Crystal, Space group, System, Theory, Remark, Calculated band gap [eV], experiment
Hf2TiTe6, C2/m, -2% biaxial strain in the (100) plane, HSE06+D3(BJ), -, 0.00, -
Ga2STe2, R-3m, lattice parameters set to Sb2STe2 values, rev-vdW-DF2, -, 0.00, -
ordered Cd0.5Zn0.5Pd, Fm-3m, -, HSEsol, -, 0.00, -
In2Ga3As4Sb, I-4m2, -, PBEsol, -, 0.00, -
Na4CdAs2, R-3m, (0001)-plane biaxial strain: -1.2%, PBEsol, -, 0.41, -
Cu2HgSnSe2S2, Fmm2, (001)-plane biaxial strain: +1.6%, PBEsol, doubtful: the gap is so narrow that the bands may be crossed or inverted, 0.03, -
ZrSeHBr, R3m, -, evGW0@r2SCAN, -, 2.95, -
Cu2CdSnS4, Fmm2, -, HSE06, -, 1.11, Cu2CdSnS4 (I-42m): band gap = 1.45 eV
Sc3Ti3FeBiSb, P-62c, -, PBEsol, -, 0.00, -
ZnIn2SnAs4, I-42m, -, PBEsol0, -, 1.18, -
C9H4ClN3S2, P2_1/c, -, mTASK, -, 2.08, -
Al8As3Sb5, R3m, R3m order with 12% unlike pairs, HSE06, -, 1.17, -
Pb3CdSe4, Amm2, pressure: 3 GPa, GW (G0W0@HSE06), -, 0.79, -
LuNiGa5, P4/mmm, (001)-plane biaxial strain: +1.5%, HSE12s, -, 0.00, -
beta-GaSe, P63/mmc, -1% uniaxial strain along [11-20], HSE06+D3, -, 2.05, "unstrained GaSe (P63/mmc): band gap = 1.92 eV (powder, diffuse reflectance)"
Ta2P, Pnma, -, HSE06, -, 0.00, -
In2Ga2BN5, R3m, -, PBEsol, -, 0.18, -
AuSn2Te3, Immm, -, PBEsol, -, 0.00, -
LaKF4, P4/mmm, on the lattice of LaAgF4, r2SCAN, -, 7.48, -
CdPbCl6, R-3, -, HSE06, -, 2.20, -
Cd2Fe2Ge2N, C2/m, -, PBEsol+DMFT, -, 0.00, -
InGa3N2As2, Cmm2, -, HSE12s, -, 0.00, -
F, Fmmm, pressure: 4 GPa, PBE0, -, 6.21, -
Ca2CoAlO6, C2/m, lattice parameters set to Ca2IrAlO6 values, HSE06, "doubtful: the run may have ended in a false, metastable or unconverged electronic or spin state", 0.00, -